Computed values

With HSE, we obtain for PbCO3 in Pmmn (at p = 4 GPa) a conduction-band effective mass of 1.25 mₑ.

Calculations on C6H6N4O2 in P-1 with rVV10 (remark: doubtful: the cell isn't fully relaxed) yield a volume per atom of 9.1 Å³ per atom. Experiment gives it a volume of 9.31 Å³/atom (153 K, diffraction).

Calculations on Si2CN4 in Aea2 (+1% uniaxial strain along [010], other dimensions held) with HSE yield a mean NN distance of 1.494 Å, a shortest N nearest-neighbour distance of 1.202 Å and a longest center-to-vertex distance in the N coordination polyhedron of 1.735 Å.

With TASK, we obtain for InGaAl2BSb5 in Cm a calculated energy gap of 0.53 eV.

With HSE, we obtain for InAlPSb in P21/m (+1% (001) biaxial strain) a volume per atom of 23.0 Å³ per atom.

Calculations on 1T-TiS2 (applied [1-100]–[11-20] shear of +1.5%) with r2SCAN+D3(BJ) yield a mean NN distance of 2.409 Å, a shortest S nearest-neighbour distance of 2.409 Å and a longest center-to-vertex distance in the S coordination polyhedron of 2.423 Å.

With GGA-PBEsol, we obtain for Ni2In-type Mn2Sn in P63/mmc (ISPIN = 1) a calculated energy gap of 0.00 eV.

Calculations on PbMgSe2 in Pmmn with DSH yield a calculated min. direct gap of 2.027 eV and a median photon energy hν for optical transitions of 4.122 eV.

With LDA, we obtain for TiO2 in Fd-3m a volume per atom of 23.8 Å³ per atom. In experiments on TiO2 (P42/mnm), the volume is 10.39 Å³/atom (300 K, diffraction).

Calculations on CdZr3N in Cmcm with r²SCAN yield a bulk modulus B_0 of 130 GPa.

With optB86b-vdW, we obtain for ZrS3 in Cmcm a volume per atom of 21.1 Å³ per atom.

Calculations on TiTa3Nb2Ru6 in P4mm with GGA-PBEsol yield a volume per atom of 15.3 Å³ per atom.

Calculations on NiAg in Pmma (ISPIN = 1) with r²SCAN yield a calculated energy gap of 0.00 eV.

Calculations on W3MoSi8 in Cmmm (+2.4% biaxial strain in the (010) plane) with GGA-PBEsol yield a density of states N(E) averaged over approximately E_F ± 0.4 eV of 0.134 states/eV per atom, an energy difference ΔE with respect to the unstrained lattice of 23.64 meV per atom and a mean biaxial stress (tension positive) of 11.41 GPa.

With AM05, we obtain for C38H40Cl6N6O2S2 in P-1 (at p = 1 GPa) (remark: doubtful) a conduction-band effective mass of 0.99 mₑ.

Calculations on CaNS3 in R-3 with LDA yield a density of states N(E) averaged over approximately E_F ± 0.2 eV of 0.172 states/eV per atom.

Calculations on Ni5CuIn9 in P31m with HSE12s yield a density of states N(E) averaged over approximately E_F ± 0.4 eV of 0.232 states/eV per atom.

With vdW-DF2, we obtain for Hf5AlC2 in P-6m2 a calculated energy gap of 0.00 eV.

Calculations on CN in F-43m with TPSS (remark: doubtful: it includes the strain energy of another functional's geometry) yield a total energy with respect to the Pnnm structure of 1999 meV per atom.

Calculations on pyrite-type GeN2 in Pa-3 with LDA (remark: doubtful) yield a reciprocal of the direction-averaged inverse hole effective mass of 0.486 mₑ.

Calculations on Ti2Cu3 in I4/mmm with mBEEF yield a magnetic moment per atom of 0.26 μB/atom.

With r²SCAN, we obtain for YLuAu6 in Pmm2 (+1.5% strain applied along the [001] axis) a length of lattice vector a of 4.964 Å, a lattice parameter b of 6.083 Å, a length of lattice vector c of 5.162 Å, a crystal density of 15.40 g/cm3, a mean NN distance of 2.952 Å and a shortest Y nearest-neighbour distance of 2.994 Å.

Calculations on Zr3Se2Te4 in P-3m1 (-1.5% biaxial strain in the (0001) plane) with HSE06+D3(BJ) yield a volume per atom of 25.8 Å³ per atom.

With HLE17, we obtain for Pb4MgSe2Te3 in I4mm a calculated min. direct gap of 1.129 eV.